DFT results

Calculations on AgFe [R-3m] with EAM (force field) yield a V/N of 14.9 Å³ per atom. Calculations on ordered Cd0.5Zn0.5Te [P3m1] (+0.75% biaxial strain in the (0001) plane) with PBE+D3(BJ) yield a V/N of 31.4 Å³ per atom. Calculations on Ti2WSe6 [C2/m] with r2SCAN+rVV10 yield a V/N of 21.3 Å³ per atom. Calculations on MnGeO3 ilmenite (-1.2% uniaxial strain along [0001]) with r2SCAN yield a V/N of 10.4 Å³ per atom. Experiment gives unstrained MnGeO3 (Pbca) a volume of 12.20 Å³/atom (diffraction). With EAM (force field), we obtain for W3Mo2 [Fmmm] a V/N of 15.8 Å³ per atom. With PBE, we obtain for NaCl-type MgSe a V/N of 20.9 Å³ per atom. With PBE, we obtain for Ruddlesden–Popper Ti2Sr3O7 [I4/mmm] (-2.4% uniaxial strain along [110]) a V/N of 13.1 Å³ per atom. When unstrained Ti2Sr3O7 (I4/mmm) is measured, the volume is 12.92 Å³/atom (diffraction). Calculations on Sn2ZrHfO8 [P-4m2] with PBEsol yield a V/N of 14.0 Å³ per atom. With SevenNet-0 (machine-learned potential), we obtain for BiFe4P [P4mm] a V/N of 13.9 Å³ per atom. With PBE, we obtain for Zn5S3Se2 [R3m] a V/N of 21.5 Å³ per atom. Calculations on Al3GaAsSb3 [Cm] (+1% biaxial strain in the (100) plane) with PET-OMAD-S (machine-learned potential) yield a V/N of 27.8 Å³ per atom. With PBEsol, we obtain for Ni5PdCoFe7 [P4mm] (-1.5% biaxial strain in the (001) plane) a V/N of 11.0 Å³ per atom. With PET-OMat-S (machine-learned potential), we obtain for IrLaGe3 [I4mm] a V/N of 20.4 Å³ per atom. Calculations on Zr2HfCN2 [P3m1] with PET-OMAD-S (machine-learned potential) yield a V/N of 12.0 Å³ per atom. Calculations on ReHf [P-6m2] with PBE yield a V/N of 18.3 Å³ per atom. Calculations on ordered Ga0.5Al1.5O3 [Cm] with MACE-MPA-0 (machine-learned potential) yield a V/N of 9.9 Å³ per atom.